rutile-type SiO2, at a pressure of 4 GPa by vdW-DF => volume 8.1 A^3/atom; vs observed: SiO2 (P42/mnm) at ambient pressure: volume 7.75 Å³/atom (diffraction)